First-principles data

[DFT (PBEsol)] orthorhombic Li₂CdGeSe₂Te₂ (Fmm2, No. 42), +2% (010) biaxial strain: lowest optical phonon at the zone centre (negative if imaginary) = 38.99 cm⁻¹
[DFT-LDA] orthorhombic Ga₄PAsSb₂ (Pmm2, No. 25), [010] axis strained uniaxially by +1.5%: energy relative to the unstrained cell = 1.532 meV/atom, uniaxial stress, positive in tension = 1.395 GPa
[PET-OMat-S (machine-learned potential)] hexagonal SrLiAs (P6₃/mmc, No. 194): formation energy = -1.02 eV per atom
[r2SCAN meta-GGA] tetragonal LaMgSi (I4₁md, No. 109): formation energy = -0.50 eV per atom
[optB88-vdW] monoclinic Mg₃Pd₆Ag₂Au (C2/m, No. 12), +1.6% (001) biaxial strain: density of states within about 0.4 eV of the Fermi level = 0.380 states/eV per atom
[BLYP] HgO2 (Pa-3): lowest optical phonon at the zone centre (negative if imaginary) = 53.63 cm⁻¹
[r2SCAN+D3(BJ)] monoclinic HfTa₂Pt₂S₁₀ (C2/m, No. 12): density of states within about 0.4 eV of the Fermi level = 0.291 states/eV per atom
[DFT-LDA] trigonal Sn₃S₂Se₂Te₂ (P3m1, No. 156): volume = 25.2 Å³ per atom
[r2SCAN meta-GGA] orthorhombic Mn₂SnSe₄ (Cmmm, No. 65): lattice constant a = 7.719 Å, lattice constant b = 10.91 Å, lattice constant c = 3.836 Å, density = 5.596 g/cm³, mean distance to the nearest neighbour = 2.706 Å
[r2SCAN meta-GGA] monoclinic Bi₂Se₃ (P2₁/m, No. 11): static dielectric constant = 59.1; vs measured: Bi2Se3 (rhombohedral tetradymite, R-3m): static permittivity = 113 (in the basal plane)
[HSE06+BSE] tetragonal HfZrGe₂O₈ (I4̄m2, No. 119), +0.8% (100) biaxial strain: refractive index at 589 nm with excitons = 2.083
[r2SCAN meta-GGA] RuAl7 (Fmmm): density = 4.024 g/cm³, mean distance to the nearest neighbour = 2.733 Å, lattice constant a = 5.484 Å, lattice constant b = 7.799 Å, lattice constant c = 11.19 Å, mean distance from the Ru site to its 12 nearest neighbours = 2.743 Å